Simulation summary

With PET-OMat-S (machine-learned potential), we obtain for the AgCoAl (100) surface [I4mm] (7.2 Å thin film) a surface energy γ of 1.64 J/m².
With r2SCAN+D3(BJ), we obtain for alpha-gallium sesquioxide [R-3c] an average electron effective mass of 0.24 m_e. In experiments on Ga2O3 (alpha (corundum, rhombohedral), R-3c), the electron mass is 0.297 m_e (film, in the basal plane, infrared ellipsometry).
Calculations on the (001) face of iron orthotantalate (FeTaO4) [P2_1/c] (10.2 Å thin film) with PBEsol (remark: not the ground state) yield a net spin moment of 0.81 μB/atom.
Calculations on ordered BaHf0.5Zr0.5O3 [P4/mmm] with HSE03 yield a calculated electronic band gap of 4.52 eV.
Calculations on Ni2GeSi [Pmm2] with r2SCAN yield a mean atomic volume of 12.2 Å^3/atom.
With PBE+D3(BJ), we obtain for an atomically thin sheet of TiSn2S6 [C2/m] (1L) an average electron effective mass of 0.77 m_e.
Calculations on the (11-20) surface of AuInSn [R-3m] (7.0 Å film) with PBE yield a work function φ of 4.17 eV.
Calculations on 3R-WS2 [R3m] with r2SCAN+D3(BJ)-ATM yield a mean atomic volume of 18.2 Å^3/atom. Measurements on it find a volume of 17.74 Å³/atom (diffraction).
Calculations on Mn2P2As3Br3 [P31m] with vdW-DF-cx yield a net spin moment of 0.87 μB/atom.
Calculations on rutile iridium(IV) oxide with PBE yield an a of 4.541 Å and a cell parameter along the c axis of 3.188 Å. As measured, IrO2 (P42/mnm) has a = 4.498, c = 3.154 Å (powder, X-ray diffraction peak positions).
Calculations on a Fe-for-Rh substitution (Fe_Rh) (4-fold site) in MgRh6As4 [P-6m2] (on 1 of 18 sublattice sites) with PBE (remark: doubtful: it includes the strain energy of another functional's geometry) yield a substitution energy of 0.81 eV.
With WC, we obtain for Mg2Zn3S5 [R3m] a calculated electronic band gap of 2.52 eV.
Calculations on a (111) film of Ni3Fe (about 8 Å thick, with Pd for the outermost Ni) with PBEsol yield a mean nearest-neighbour (NN) spacing of 2.444 Å, a thickness t measured between outermost atomic centres of 6.479 Å and a shortest interatomic distance between a substituted site and the remainder of the film of 2.485 Å.
Calculations on a sheet of InTe [P63/mmc] (3 layers) with r2SCAN yield a calculated electronic band gap of 0.94 eV. Experimentally, InTe (P63/mmc) has a band gap of 1.8 eV (film, 2 layers, scanning tunnelling spectroscopy).
Calculations on TiCo7Al6 [P4/mmm] with PET-OMat-S (machine-learned potential) yield a compression modulus of 173 GPa.
With PET-OMat-S (machine-learned potential), we obtain for HfTiGe2Si2 [C2] a ΔH_f of -0.43 eV/atom.
Calculations on the AlBN2 (010) surface [Pmc2_1] (5.0 Å thin film) with PET-OMat-S (machine-learned potential) yield a surface energy γ of 1.51 J/m².
Calculations on a Pb-for-In substitution (Pb_In) (site 1 of 2) in ordered In0.5Ga0.5P [R3m] (on 1 of 8 sublattice sites) with MACE-MPA-0 (machine-learned potential) yield a substitution energy of 1.36 eV.
With SevenNet-l3i5 (machine-learned potential), we obtain for ordered Sn0.5Ge0.5O2 [I4_1/a] a mean atomic volume of 10.8 Å^3/atom.
Calculations on zirconium diarsenide (ZrAs2) [Pnma] with vdW-DF-cx yield a density of electronic states g(E) within roughly 0.4 eV on either side of the Fermi level of 0.177 states/eV per atom.
Calculations on the (100) surface of HfO2 [P42/nmc] (8.9 Å film) with PBEsol yield an IP of 5.11 eV.
Calculations on SnGeTiSiO8 [Imm2] with PBEsol yield an a of 6.357 Å, a cell parameter along the b axis of 6.418 Å and a cell parameter along the c axis of 5.838 Å.
With PBEsol, we obtain for CoNi2Sn2S2 [C2/m] a density of electronic states g(E) within roughly 0.4 eV on either side of the Fermi level of 0.582 states/eV per atom, a spin polarization ratio near the Fermi energy of -12.78 %, a highest spin magnetic moment among all atomic sites of 0.586 μB and a ΔH_mix relative to Ni3Sn2S2 (R-3m) and Co3Sn2S2 (R-3m) of 15.84 meV atom⁻¹.
Calculations on a neutral Si vacancy (V_Si) in stishovite (silicon(IV) oxide) (Si-rich environment, 24 atoms per supercell) with LAK (remark: doubtful: it includes the strain energy of another functional's geometry) yield a defect formation energy of 14.59 eV.
Calculations on an atomically thin sheet of NbSnS4 [P2/m] (2 layers thick) with rev-vdW-DF2 yield a density of electronic states g(E) within roughly 0.2 eV on either side of the Fermi level of 0.415 states/eV per atom.
Calculations on a neutral Si-on-Ta antisite defect (Si_Ta) in ditantalum silicide (Ta2Si) [I4/mcm] (periodic cell with 24 atoms) with PBE yield a mean radial displacement of the defect's first coordination shell (positive outward) of -0.012 Å and a maximum host-atom displacement Δr_max of 0.110 Å.
With HSE06@PBE, we obtain for ordered W0.5Mo0.5SSe [P3m1] a calculated largest gap near E_F of 1.156 eV and a calculated occupied-unoccupied gap of 1.156 eV. As measured, W0.5Mo0.5SSe (alloy, P63/mmc) has an optical gap of 1.74 eV (nanostructure, UV-Vis absorbance).
With PBEsol, we obtain for the ordered GaAs0.4Sb0.6 (100) surface [Imm2] (4.2 Å thin film) an electron affinity (EA) of 3.89 eV.
Calculations on the alpha-quartz germanium(IV) oxide (0001) surface [P3_121] (5.7 Å thin film) with PBEsol yield a calculated direct band gap of 2.121 eV. As measured, bulk GeO2 (hexagonal, quartz type, P3121) has a band gap of 6.6 eV.
With PBE0@PBE, we obtain for the (100) face of zirconium(IV) oxide (ZrO2) [P4_2/nmc] (7.2 Å thin film) an electron affinity (EA) of 1.41 eV. Experimentally, ZrO2 (phase not stated) has an electron affinity of 2.4 eV.
With PBE, we obtain for the LiCu3 (100) surface [I4/mmm] (3.6 Å thin film) a work function φ of 3.62 eV.
Calculations on the (110) surface of chalcopyrite CuAlSe2 [I-42d] (8.0 Å film) with PBE yield an IP of 5.32 eV.